Calculations on BiSbSe2Te (R3m) with PET-MAD-S 1.6+D3(BJ) (machine-learned potential) yield a volume of 29.7 Å³ per atom.
Calculations on VN (P63/mmc) with GFN1-xTB (tight binding) yield a volume of 7.7 Å³ per atom. Experiment gives VN (Fm-3m) a volume of 8.77 Å³/atom (diffraction).